Simulation summary

crystal  space group  case  method  remark  result  measured
Ba3PBi  P6_3/mmc, hexagonal  -  DFT (PBE)  -  calculated density 5.071 g/cm^3; mean distance to the closest neighbouring atom 3.249 Å; unit cell dimension a 8.171 Å; cell parameter along the c axis 7.385 Å; average distance from P to its 6 nearest neighbors 3.039 Å  -
Cu2NiSn  Cmcm  -  DFT (LDA)  -  calculated bandgap energy 0.00 eV  -
CuIr  P4/mmm, tetragonal  3/3 SL  DFT (PBE)  -  calculated density 15.92 g/cm^3; mean distance to the closest neighbouring atom 2.604 Å; unit cell dimension a 2.732 Å; cell parameter along the c axis 10.72 Å; average distance from Ir to its 12 nearest neighbors 2.704 Å; average distance from Cu to its 12 nearest neighbors 2.628 Å  -
Ag2GaAlS4  I-4, tetragonal  -  DFT (PBEsol)  -  calculated density 4.399 g/cm^3; mean distance to the closest neighbouring atom 2.327 Å; unit cell dimension a 5.640 Å; cell parameter along the c axis 10.46 Å; average distance from S to its 4 nearest neighbors 2.390 Å  -
Ti2Zr2SiGe  Amm2, orthorhombic  1/1 SL  DFT (r2SCAN)  -  formation energy per atom -0.70 eV atom⁻¹  -
Bi2S3  -  free-standing 2D crystal, bilayer, parallel stacking, S over S  PBE+D3(BJ)  -  bilayer binding energy 0.199 J/m²  -
Li2SrTaNbO7  I4mm, tetragonal  1/1 SL  DFT (LDA)  -  directionally averaged hole effective mass (harmonic mean) 1.492 m0  -
PtS2  -  free-standing 2D crystal, double layer, interlayer rotation 180°, S–S eclipsed across the interface  HSE06@PBE  -  VBM depth below vacuum 6.62 eV  -
SnS2  -  free-standing 2D crystal, parallel-stacked bilayer, S on top of Sn  HSE06+D3(BJ)  -  electron affinity 5.13 eV  -
AgCu3Ni2AlSn  Pmm2, orthorhombic  1/1 SL  DFT (PBEsol)  -  electronic density of states near the Fermi level (within about 0.4 eV) 0.468 states/eV per atom  -
InAlO3  -  sheet, two layers, turned 180°, O over Al  PBE+D3(BJ)  doubtful: the gap is so narrow that the bands may be crossed or inverted  calculated E_g^dir 0.900 eV  -
ordered In0.5Ga0.5Te  -  free-standing 2D crystal  PBE+D3(BJ)  doubtful  VBM depth below vacuum 5.27 eV  -
ZrSnS3Te  P2, monoclinic  2/2 SL  GLLB-SC  -  average electron effective mass 0.66 m0  -
MoWS2Se2  P-6m2, hexagonal  1/1 SL  GFN1-xTB (tight binding)  doubtful: it relaxed to a cell whose proportions differ from the given one's by over 8%  calculated bandgap energy 0.52 eV  MoWS2Se2 (alloy, P63/mmc): optical gap = 1.74 eV (nanostructure, UV-Vis absorbance)
KNaLi2Te2  Pmma, orthorhombic  1/1 SL  hybrid DFT (HSE06)  -  calculated bandgap energy 2.82 eV  -
HfTiN  Cmmm, orthorhombic  1/1 SL  SevenNet-l3i5 (machine-learned potential)  -  formation energy per atom -1.30 eV atom⁻¹  -
SbSI  Pnma  -  PBE+D3(BJ)  -  unit cell dimension a 8.433 Å; cell length b 4.056 Å; cell parameter along the c axis 10.10 Å; calculated density 5.395 g/cm^3; mean distance to the closest neighbouring atom 2.711 Å; average distance from Sb to its 3 nearest neighbors 2.626 Å  a = 8.49, b = 4.16, c = 10.1 Å (diffraction, on the paper's own axes), density = 5.33 g/cm³ (308 K, X-ray)
GaSbAl2N2As2  P3m1, trigonal  1/1 SL  SCAN  -  electronic density of states near the Fermi level (within about 0.4 eV) 0.119 states/eV per atom  -
NbS2  -  sheet, two layers, turned 180°, S over S  DFT (LDA)  -  WF 6.32 eV  -
Cd3ZnTeSSe2  Pm  1 + 1 superlattice  mBJ  doubtful: the cells may differ in a second way, such as a distortion that only some of them made, so their differences needn't come from the stated change  directionally averaged hole effective mass (harmonic mean) 0.435 m0  -
ZrS2  -  sheet  SCAN  -  calculated bandgap energy 1.46 eV  -
Ru2NiPtGeSi3  Pm, monoclinic  1/1 SL  DFT (PBE)  -  calculated bandgap energy 0.00 eV  -
SnSSe  -  free-standing 2D crystal, double layer, interlayer rotation 180°, Se–Se eclipsed across the interface  DFT (LDA)  doubtful  electron affinity 5.66 eV  -
calcite-type AlBO3  -  -  DFT (PBE)  -  average electron effective mass 0.93 m0  -